Simulation summary

In$_2$GaAlO$_6$ [No. 146], Zn$_{Ga}$ defect, 1-in-4 replacement by PBE → lattice constant a 5.276 Å, lattice constant c 13.88 Å, mean distance from the doped site to its 6 nearest neighbours 2.143 Å, change in volume per atom 1.001 %
zirconium titanate [No. 13], Hf$_{Zr}$ defect, 1-in-6 replacement by PBEsol → lattice constant a 5.471 Å, lattice constant b 5.487 Å, lattice constant c 5.753 Å, mean distance from the doped site to its 6 nearest neighbours 2.065 Å, change in volume per atom -0.163 %
MoSTe, sheet by PBE → lattice constant a 3.365 Å, mean distance to the nearest neighbour 2.532 Å, height between the outermost atoms 3.377 Å, mean distance from S to its 3 nearest neighbours 2.438 Å
InGa$_2$N$_3$ [No. 44] by PBE → lattice constant a 3.319 Å, lattice constant b 10.00 Å, lattice constant c 4.727 Å, density 6.271 g/cm³, mean distance to the nearest neighbour 1.999 Å, shortest distance between two atoms 1.964 Å
SnGe$_6$Si$_3$ [No. 8] by PBEsol → lattice constant a 13.31 Å, lattice constant b 4.011 Å, lattice constant c 9.849 Å
zirconium triselenide [No. 11], La$_{Zr}$ defect, with 25% lanthanum by r²SCAN+D3(BJ) → lattice constant a 5.511 Å, lattice constant b 3.856 Å, lattice constant c 9.684 Å, mean distance from the doped site to its 8 nearest neighbours 3.022 Å, change in volume per atom 6.589 %
K$_2$Pb$_3$C$_3$O$_9$F$_2$ [No. 194] by PBE+D3(BJ) → lattice constant a 5.319 Å, lattice constant c 23.32 Å, density 5.335 g/cm³, mean distance to the nearest neighbour 1.716 Å, mean spacing of the layers 11.66 Å [experiment: a = 5.299, c = 23.233 Å (293 K, diffraction)]
cubic Laves phase ZrV$_2$, Cr$_{V}$ defect, 1-in-16 replacement by PBE → lattice constant a 7.347 Å, mean distance from the doped site to its 6 nearest neighbours 2.502 Å, change in volume per atom -0.503 %
gallium nitride, with +0.75% equibiaxial strain applied parallel to (0001) by PBE → lattice constant a 3.243 Å, lattice constant c 5.225 Å [experiment: GaN (wurtzite, P63mc): a = 3.189, c = 5.186 Å (single crystal, 5e+19 carriers per cm³, 298 K, high-pressure grown platelets)]
3R-tantalum disulfide [No. 160] by r²SCAN+D3(BJ) → lattice constant a 3.321 Å, lattice constant c 18.30 Å, density 6.984 g/cm³, mean distance to the nearest neighbour 2.466 Å, mean spacing of the layers 6.101 Å [experiment: a = 3.32, c = 17.9 Å (3R); TaS2 (phase not stated): density 6.86 g/cm³]
Au$_3$Bi$_3$In$_2$Sn [No. 156] by PBE → lattice constant a 4.819 Å, lattice constant c 12.27 Å, density 10.54 g/cm³, mean distance to the nearest neighbour 2.931 Å, mean distance from Bi to its 10 nearest neighbours 3.320 Å
HfZr$_2$TiO$_8$ [No. 82] by PBEsol → lattice constant a 5.011 Å, lattice constant c 10.36 Å